| formula | space group | case | method | remark | result | experiment |
|---|---|---|---|---|---|---|
| AgCuAl2Te4 | I-4, no. 82 | - | hybrid DFT (HSE06) | - | calculated widest gap near the Fermi level 2.100 eV; calculated gap between filled and empty levels 2.100 eV | - |
| Ba2CdSe2F2 | P-4m2 | - | hybrid DFT (HSE06) | - | calculated widest gap near the Fermi level 2.862 eV; calculated gap between filled and empty levels 2.862 eV | - |
| Cs2KIrH6 | Fm-3m, no. 225 | neutral Cs vacancy, simulation box of 40 atoms | DFT (r2SCAN) | - | calculated widest gap near the Fermi level 3.030 eV; calculated gap between filled and empty levels 0.000 eV | - |
| H8CdCuO4Cl4 | P-1, no. 2 | - | hybrid DFT (HSE06) | doubtful | calculated widest gap near the Fermi level 3.310 eV | - |
| HgGe2S2 | R-3m, no. 166 | P on the S site, 1-in-14 replacement | GAM | doubtful: it relaxed to a cell whose proportions differ from the given one's by over 8% | calculated widest gap near the Fermi level 0.804 eV; calculated gap between filled and empty levels 0.000 eV | - |
| Cs3CdBr5 | I4/mcm | neutral Cs vacancy (11-fold site), 36-atom cell | DFT-PBEsol | - | calculated widest gap near the Fermi level 3.413 eV; calculated gap between filled and empty levels 0.000 eV | - |
| Hf4TiS10 | P-3m1 | - | B3LYP | - | calculated widest gap near the Fermi level 1.627 eV; calculated gap between filled and empty levels 1.627 eV | - |
| Na2PtTe2 | Cmc21, no. 36 | neutral Na vacancy (7-fold site), simulation box of 30 atoms | hybrid DFT (HSE06) | - | calculated widest gap near the Fermi level 1.302 eV; calculated gap between filled and empty levels 0.000 eV | - |
| Pb2Sn2S3Se | P4mm, no. 99 | neutral Se antisite on the S site (site 1 of 3), simulation box of 32 atoms | HISS | doubtful: the cells may differ in a second way, such as a distortion that only some of them made, so their differences needn't come from the stated change | calculated widest gap near the Fermi level 0.344 eV | - |
| BaCuPS4 | I-4, no. 82 | neutral Cu vacancy, simulation box of 28 atoms | hybrid DFT (HSE06) | - | calculated widest gap near the Fermi level 3.206 eV; calculated gap between filled and empty levels 0.000 eV | - |
| Ag2CdSiS3Se | Cm, no. 8 | - | hybrid DFT (HSE06) | - | calculated widest gap near the Fermi level 1.872 eV; calculated gap between filled and empty levels 1.872 eV | - |
| Al2NP | R3m, no. 160 | Si on the N site, 1-in-7 replacement | r2SCAN+D3(BJ) | - | calculated widest gap near the Fermi level 0.459 eV; calculated gap between filled and empty levels 0.000 eV | - |
| Sr2AlO3H | I4mm | neutral Sr vacancy (next to 4 H and 5 O), 35-atom cell | DFT (LDA) | doubtful: the moment doesn't fit the electron count, so bands are partly filled on this k-mesh | calculated widest gap near the Fermi level 4.032 eV; calculated gap between filled and empty levels 0.000 eV | - |
| ZrSe2 | Pca21, no. 29 | - | DFT (r2SCAN) | - | calculated widest gap near the Fermi level 0.922 eV; calculated gap between filled and empty levels 0.922 eV | ZrSe2 (1T, P-3m1): band gap 1.2 eV |
| tetradymite-type Bi2Te2Se | R-3m | Si substituting for Bi, 1 in 14 | TASK | - | calculated widest gap near the Fermi level 0.742 eV; calculated gap between filled and empty levels 0.000 eV | undoped Bi2Te2Se (R-3m): band gap 0.29 eV (maximum of Bi2Te3-Bi2Se3 solid solutions, near this composition) |
| Ba2In2O5 | P4/mmm | - | BEEF-vdW | - | calculated widest gap near the Fermi level 0.207 eV; calculated gap between filled and empty levels 0.207 eV | Ba2In2O5 (Ima2): optical gap 2.94 eV (at an unstated temperature, by diffuse reflectance spectroscopy, on a polycrystal) |